Computed values

compound  symmetry  system  expt.  method  remark  ΔHf [eV/atom]
ZrSiO4 (zirconium(IV) silicate)  F-43m, cubic  -  ZrSiO4 (I41/amd): formation enthalpy = -2024 kJ/mol (298 K, NIST-JANAF thermochemical tables)  DFT (LDA)  -  -3.18
Lu2CuGa8  P4/mmm  -  -  BLYP  -  -0.26
ZrTi2N3  C2/m, monoclinic  C2/m-ordered  -  DFT-r2SCAN  -  -1.93
ZrW2MoN4  P2/m, monoclinic  -  -  DFT-PBEsol  -  -0.76
CuPt-type InGaAs2  -  -  -  PET-MAD-S 1.6 (machine-learned potential)  -  -0.38
MgZn4Se3Te2  R3m, rhombohedral  -  -  DFT-PBEsol  -  -0.59
Mo4S3Se5  P3m1, trigonal  -  -  DFT (LDA)  -  -0.91
PbHgS2  P-6m2, hexagonal  -  -  rev-vdW-DF2  -  -0.16
Ta2Nb5C7  C2/m, monoclinic  C2/m ordered phase, 33% dissimilar pairs  -  PET-OMat-S (machine-learned potential)  -  -0.56
W2Mo2S7Se  P3m1, trigonal  -  -  DFT-r2SCAN  doubtful: it includes the strain energy of another functional's geometry  -0.89
TaC (tantalum(IV) carbide)  P-62m, hexagonal  -  TaC (Fm-3m): formation enthalpy = -143.6 kJ/mol (298 K)  DFT-PBEsol  -  -0.15
Ti3TaSi3Ge  Pm  -  -  PET-OMat-S (machine-learned potential)  -  -0.63